First-principles data

Task: estimate the HISS+SOC result for Na2LiAlI4 (I4/mmm).
Answer: bulk modulus 17 GPa

Q: What does PET-OMAD-S (machine-learned potential) give for ordered Mg0.5Hg0.5SnSe2 (P2/m)?
A: The volume is 23.9 A^3/atom.

Q: What does PBEsol give for IrSi5Ti2 (C222)?
A: The bulk modulus is 171 GPa.

Task: estimate the HSE06 result for ordered GaP0.8As0.2 (I-4m2) (in the Al5P4As lattice).
Answer: theoretical energy gap 2.20 eV
When unstrained GaP0.8As0.2 (alloy, F-43m) is measured, the band gap is 2.2 eV (300 K).

Task: estimate the r2SCAN result for Al2BaSn3 (P6/mmm).
Answer: volume 28.2 A^3/atom

Q: What does r2SCAN give for F6In2Pd (Fm-3m) (remark: doubtful)?
A: The average ε_∞ is 3.381 and the static refractive index n(0) averaged over directions is 1.839.

Q: What does r2SCAN give for Ag2BaHfS4 (I222)?
A: The E_form is -1.35 eV atom⁻¹.

Q: What does PBE0 give for M-type O4TaY (+2% uniaxial strain parallel to [100])?
A: The volume is 12.3 A^3/atom.
Experiment gives unstrained O4TaY (P2/c) a volume of 12.25 Å³/atom (diffraction).

Task: estimate the PET-MAD-S 1.6 (machine-learned potential) result for TaRu5Si4 (P4/mmm) (at 2 GPa).
Answer: volume 12.9 A^3/atom

Task: estimate the r2SCAN result for Cs2La2ZnCdTe6 (Amm2).
Answer: ρ 5.095 g cm⁻³, mean NN distance 3.026 angstrom, lattice parameter along the a axis 12.27 angstrom, unit-cell edge length b 4.640 angstrom, unit-cell parameter c 17.03 angstrom and mean interatomic distance between cadmium and its 4 nearest neighbouring atoms 2.861 angstrom

Task: estimate the PBEsol result for AlAsGaN (P3m1).
Answer: volume 16.4 A^3/atom

Task: estimate the PBEsol result for PtRh3 (P4/mmm) (in the PtAu3 lattice).
Answer: phonon contribution to the basal-plane electrical resistivity at room temperature 16.65 micro-ohm cm, phonon-limited electrical resistivity ρ_c at room temperature 20.49 micro-ohm cm, electron-phonon interaction constant lambda 0.667 and electronic mean free path at room temperature 2.963 nm

Task: estimate the MACE-MPA-0 (machine-learned potential) result for AuRhTe2 (R-3m) (remark: without LO-TO splitting).
Answer: maximum zone-center phonon frequency (no LO-TO splitting) 222 cm⁻¹

Q: What does PBEsol give for IrRuY (Imma)?
A: The density of electronic states g(E) within roughly 0.2 eV on either side of the Fermi level is 0.953 states/eV per atom, the polycrystalline shear modulus in the Voigt-Reuss-Hill approximation is 64.01 GPa, the Young's modulus (Voigt–Reuss–Hill average) is 173.7 GPa, the Poisson's ratio (Voigt–Reuss–Hill average) is 0.356, the polycrystalline longitudinal sound velocity is 4.856 km/s and the speed of sound (shear waves, polycrystal) is 2.293 km/s.

Q: What does r²SCAN+SOC give for CuIr2Ta (Immm)?
A: The density of electronic states g(E) within roughly 0.4 eV on either side of the Fermi level is 0.527 states/eV per atom.

Q: What does LDA give for FeIrSe6Sr (P312)?
A: The magnetic moment is 0.05 μB per atom.

Task: estimate the PET-OMat-S+D3(BJ) (machine-learned potential) result for ordered Ge0.5Si0.5O2 (I4_1md) (-1% uniaxial strain parallel to [110]).
Answer: mean κ_lat (T = 300 K) 29.13 W/(m·K), basal-plane (⊥ c) lattice thermal conductivity at room temperature 25.07 W/(m·K), κ_ph ∥ c at room temperature 37.25 W/(m·K) and average κ_L at room temperature (isotopically pure) 30.17 W/(m·K)

Q: What does MACE-MPA-0 (machine-learned potential) give for AlGaNbTi (Pmmm) (remark: without LO-TO splitting)?
A: The maximum zone-center phonon frequency (no LO-TO splitting) is 271 cm⁻¹.

Q: What does PBEsol give for Au3Cu (P6_3/mmc)?
A: The theoretical energy gap is 0.00 eV.
When Au3Cu (ordered L1_2, Pm-3m) is measured, the band gap is 0 eV (metallic, no gap).

Task: estimate the HSE06 result for MgTe (Fm-3m).
Answer: theoretical energy gap 1.04 eV
In experiments on MgTe (F-43m), the band gap is 3.5 eV (quoted in the Experimental column of Table 1).

Q: What does PBEsol give for IMgRbTe (P3m1)?
A: The Debye temperature from elastic constants is 143.1 K.

Q: What does PET-MAD-S 1.6 (machine-learned potential) give for Ag2ZnSiSTe3 (Cm)?
A: The E_form is -0.29 eV atom⁻¹.

Task: estimate the optB86b-vdW result for O6SrTa2 (P-31m).
Answer: volume 14.4 A^3/atom
Experimentally, O6SrTa2 (Pnma) has a volume of 13.12 Å³/atom (diffraction).

Q: What does r²SCAN+rVV10 give for BiMnRu2 (Fm-3m) (in the MnRu2Sb lattice)?
A: The magnetic moment is 1.03 μB per atom.

Task: estimate the PBEsol+D3(BJ) result for Ba2OP2Sr2 (I4/mmm).
Answer: volume 26.6 A^3/atom

Q: What does SCAN+rVV10 give for AlCdCl4 (P-1)?
A: The E_form is -1.57 eV atom⁻¹.

Q: What does PET-OMat-S (machine-learned potential) give for Ir2NiZr (P4/mmm)?
A: The volume is 15.0 A^3/atom.

Q: What does OFR2 give for BeGa2SeTe3 (P1)?
A: The E_form is -0.45 eV atom⁻¹.

Q: What does PBEsol give for BaPdSe (Cmcm)?
A: The volume is 24.6 A^3/atom.

Q: What does WC give for Mg2AgAlTe4 (I-42m)?
A: The theoretical lowest direct band-gap energy E_dir is 1.622 eV.

Task: estimate the PET-OMAD-S (machine-learned potential) result for AgBaNaSnTe4 (I-4) (remark: doubtful: the cell is unstable against strain in DFT).
Answer: elastic stiffness c44 6.76 GPa, Poisson's ratio (Voigt–Reuss–Hill average) 0.380, polycrystalline longitudinal sound velocity 2.502 km/s, speed of sound (shear waves, polycrystal) 1.103 km/s and Debye temperature from elastic constants 114.2 K

Task: estimate the HSE06 result for CdPb4STe4 (R-3m) (+0.8% equibiaxial strain in (0001)).
Answer: theoretical energy gap 0.96 eV